Computed values

PBEsol run on gamma-TiAl [#123], +1.5% uniaxial strain along [110] finished: min. optical phonon freq. at Γ (imag. as negative) = 265.0 1/cm
PBEsol run on ScAlTa2O8 [P2] finished: cell volume per atom = 10.8 Å³ per atom
HSE06+D3(BJ) run on Sn₃Pt₂S₁₀ [#164] (remark: doubtful: it includes the strain energy of another functional's geometry) finished: formation energy = -0.55 eV atom⁻¹
r²SCAN run on Rh₄Ni [#166] finished: magnetic moment per atom = 0.23 μ_B/atom
r2SCAN+D3(BJ) run on ordered HfS₀.₅Se₁.₅ [#156], -3% biaxial strain in the (0001) plane finished: lattice parameter a = 3.602 angstrom, length of lattice vector c = 12.39 angstrom, D_calc = 7.468 g/cc, nearest-neighbor distance averaged over all atoms = 2.596 angstrom, shortest S–X distance (X in the first shell) = 2.518 angstrom, longest center-to-vertex distance in the S coordination polyhedron = 2.518 angstrom
GAM run on B6PAs3Sb2 [P3m1] finished: direction-averaged hole mass mh (harmonic mean) = 0.309 m_e, polycrystalline shear modulus in the Voigt-Reuss-Hill approximation = 121.1 GPa, Young's modulus (Voigt–Reuss–Hill average) = 273.7 GPa, elastic stiffness coefficient c11 = 293.2 GPa, elastic stiffness coefficient c12 = 42.65 GPa
TPSSh run on Te [#152], -1.2% uniaxial strain along [0001] finished: cell volume per atom = 35.4 Å³ per atom; vs lab value: unstrained Te (P3121): volume 34.00 Å³/atom (diffraction)
MACE-MPA-0 (machine-learned potential) run on MgBeZn2S4 [I-42m] finished: formation energy = -1.01 eV atom⁻¹
PBEsol run on CrNi6Si [P4/mmm] finished: D_calc = 8.540 g/cc, nearest-neighbor distance averaged over all atoms = 2.454 angstrom, lattice parameter a = 3.478 angstrom, length of lattice vector c = 6.947 angstrom, average Si-site bond length (12 nearest neighbors) = 2.454 angstrom
LDA run on Pd₂PSb₂Cl [#4] finished: density of states within about 0.4 eV of the Fermi energy = 0.305 states/eV per atom
MS2 run on GeSeTe, two-dimensional crystal finished: density of states within about 0.2 eV of the Fermi energy = 0.479 states/eV per atom
r²SCAN run on W₂Ru₅Ni [#38], +1% biaxial strain in the (001) plane finished: lattice parameter a = 4.342 angstrom, unit cell dimension b = 5.497 angstrom, length of lattice vector c = 9.283 angstrom, D_calc = 13.97 g/cc, nearest-neighbor distance averaged over all atoms = 2.660 angstrom, shortest Ni–X distance (X in the first shell) = 2.649 angstrom
MACE-MPA-0 (machine-learned potential) run on V₂Mn₃CoGe₂ [#160] finished: formation energy = -0.31 eV atom⁻¹
LDA run on HfTe₂ [#186] finished: formation energy = -0.81 eV atom⁻¹
r2SCAN-L run on LiZrRhSi [#216] finished: theoretical bandgap energy = 1.66 eV
PET-OMat-S (machine-learned potential) run on Sc₄Zr₂Al₂SiC [#139], -1.2% uniaxial strain along [100] finished: energy relative to the unstrained structure = 1.080 meV per atom, uniaxial stress σ (positive in tension) = -1.388 GPa
LDA run on θ-Al2Cu [I4/mcm], -0.75% uniaxial strain along [100] finished: density of states within about 0.2 eV of the Fermi energy = 0.337 states/eV per atom, energy relative to the unstrained structure = 0.353 meV per atom, uniaxial stress σ (positive in tension) = -1.254 GPa
HSE06@PBE run on PbCdS₂ [#156], at 0.5 GPa finished: theoretical bandgap energy = 1.79 eV
MACE-MPA-0 (machine-learned potential) run on La₂C₂N₄O [#15] finished: cell volume per atom = 14.2 Å³ per atom; vs lab value: volume 13.86 Å³/atom (diffraction)
r2SCAN+D3(BJ) run on ordered SnS₀.₂SeTe₀.₈ [#156] finished: density of states within about 0.4 eV of the Fermi energy = 0.233 states/eV per atom
HSE06 run on CuInSn₆ [#148] finished: cell volume per atom = 25.9 Å³ per atom
PBEsol run on CuTiF₆ [#87] finished: formation energy = -2.67 eV atom⁻¹
r²SCAN run on MgCl₂, two-dimensional crystal, +1% biaxial strain in its plane (remark: doubtful) finished: direction-averaged hole mass mh (harmonic mean) = 1.036 m_e
PBEsol run on NiPt₄Ag₃ [#156] finished: spin polarization near the Fermi level = -22.87 %